Ba2Ti2O5 (space group P4/mmm) by DFT-r2SCAN → volume 14.4 Å³/atom
Cs4Mg3F10 (space group Cmce) by DFT-r2SCAN → volume 17.9 Å³/atom [measured: volume 17.97 Å³/atom (293 K, diffraction)]
Sn4W7S14Cl8 (space group P3) by r²SCAN+rVV10 → density 5.36 g/cm³, energy above competing phases 45 meV/atom, cohesive energy 4.81 eV/atom
Nd2MgTiO6 (space group P21/c), (10-1) surface by r²SCAN+rVV10 → surface energy 1.70 J/m2
Ge4S5 (space group No. 164) by r²SCAN+rVV10 → plasma frequency along a 3.00 eV, plasma frequency along b 3.00 eV, plasma frequency along c 2.13 eV, highest plasma frequency of any direction 3.00 eV
Ta5Al3 (space group No. 115) by DFT-r2SCAN → density 12.00 g/cm³, energy above competing phases 125 meV/atom, cohesive energy 6.50 eV/atom, states at Fermi level 0.50 per eV per atom
TlYCdTe3 (space group No. 63) by DFT-HSE06 → theoretical band gap 1.96 eV
BaIn4Se7 (space group No. 7), temperature: 300 by DFT-HSE06 → lattice thermal conductivity along c at 300 K by the Boltzmann equation in HSE06 0.33 W/(m K)
InSiPS (space group No. 186) by r²SCAN+rVV10 → formation energy -0.34 eV/atom
Cu3Ge (copper germanide) (space group No. 194) by DFT-r2SCAN → spin polarisation of the current, negative for the minority spin 0.00 %, lowest plasma frequency of any direction 6.58 eV, highest plasma frequency of any direction 7.21 eV, resistivity times mean free path 10.1 10⁻¹⁶ Ω m², resistivity times mean free path, along the best axis 9.1 10⁻¹⁶ Ω m², resistivity times mean free path, along the worst axis 10.8 10⁻¹⁶ Ω m²
K3Te4O12 (space group No. 123) by DFT-r2SCAN → volume 13.5 Å³/atom
Ga2Si2O7 (space group C2/c) by DFT-r2SCAN → density 4.21 g/cm³, energy above competing phases 27 meV/atom, cohesive energy 5.74 eV/atom
TlBiCuGaO4 (space group No. 14), temperature: 300 by Boltzmann equation in PET-MAD, on a structure that the potential relaxed and DFT didn't → share of the lattice thermal conductivity that is tunnelling between modes at 300 K by the Boltzmann equation in a learned potential 29.78 %, share of the heat-carrying phonons' scattering that is by four-phonon collisions at 300 K by the Boltzmann equation in a learned potential 10.7 %, free path beyond which half of the heat is carried at 300 K by the Boltzmann equation in a learned potential 5.4 nm, lattice thermal conductivity along a at 300 K by the Boltzmann equation in a learned potential 0.77 W/(m K), lattice thermal conductivity along b at 300 K by the Boltzmann equation in a learned potential 0.68 W/(m K), lattice thermal conductivity along c at 300 K by the Boltzmann equation in a learned potential 0.32 W/(m K)
α-magnesium silver antimonide by r²SCAN+rVV10 → formation energy -0.26 eV/atom
Ba3SnS (space group No. 62) by r²SCAN+rVV10 → magnetic moment 0.00 μB/atom
CuSc3Zr2Te3 (space group No. 193) by a learned potential, on a structure that the potential relaxed and DFT didn't → volume by a learned potential, on a structure that it relaxed and DFT didn't 20.30 Å³ per atom, formation energy by a learned potential, on a structure that it relaxed and DFT didn't -0.766 eV per atom, energy above rivals by a learned potential, on a structure that it relaxed and DFT didn't 151 meV per atom
CaSbS2F (space group Pca21) by an optimally tuned hybrid with spin-orbit coupling → theoretical band gap 1.64 eV
MgSi5C5 (space group P3m1) by HSE06 with spin-orbit coupling where it matters, at 300 K → density-of-states mass of the holes in HSE06 2.19 mₑ
Cu4ZnTa3O12 (space group No. 146), temperature: 300 by r²SCAN+U → share of the heat-carrying phonons' scattering that is by four-phonon collisions at 300 K by the Boltzmann equation in r2SCAN+U 11.2 %, free path beyond which half of the heat is carried at 300 K by the Boltzmann equation in r2SCAN+U 7.0 nm
GaSnAsO6 (space group No. 149) by TASK → theoretical excess of the least direct gap over the band gap in TASK 0.05 eV
Hf3Bi (space group No. 82), gap: HSE06, wavelength: 193, period: 100, width: 30, height: 150 by Meep, on r²SCAN → wire-grid extinction ratio at 193 nm 22.5 dB, wire-grid transmittance at 193 nm 32 %
NaBa2La2AsS4 (space group C2/m) by DFT-r2SCAN → volume 29.8 Å³/atom
Cr2SiO5 (space group No. 141) by DFT-r2SCAN → largest atomic moment 2.37 μB, magnetisation 0.00 T, lead of parallel spins over the best other order -95 meV per magnetic atom
La4Sc3AlO12 (space group P21/c) by DFT-r2SCAN → magnetic moment 0.00 μB/atom
KZnGaAs2 (space group No. 62), wavelength: 850, thickness: 1500, diameter: 30, bias: 3, gap: HSE06, bands: hse06 by AMSET (on HSE06's bands) → mobility of electrons in the photodiode 112.9 cm²/(V s), mobility of holes in the photodiode 152.8 cm²/(V s)
LiSc2CoC4 (space group Immm) by DFT-r2SCAN → density 4.01 g/cm³, cohesive energy 5.87 eV/atom, states at Fermi level 0.242 per eV per atom
HgSiO3 (space group No. 82) by r²SCAN0 → static dielectric constant 3.8
PtTe (space group No. 194) by r²SCAN+rVV10 → density 12.39 g/cm³, energy above competing phases 184 meV/atom, cohesive energy 4.50 eV/atom, states at Fermi level 0.56 per eV per atom
AgI (space group F-43m) by r²SCAN+rVV10 → density 5.63 g/cm³, energy above competing phases 22 meV/atom, cohesive energy 2.56 eV/atom [measured: density 5.67 g/cm³ (miersite, calculated from X-ray cell); AgI (phase not stated): cohesive energy 2.3 eV per atom]
YZr2Co3Sb2Te (space group No. 156) by DFT-r2SCAN → volume 19.3 Å³/atom
CuAl3Sb2Te2 (space group No. 115) by DFT-HSE06 → theoretical least direct gap 1.62 eV, theoretical band gap with spin-orbit coupling 1.42 eV
TbCoIn5 (space group No. 123) by DFT-r2SCAN → bulk modulus 78 GPa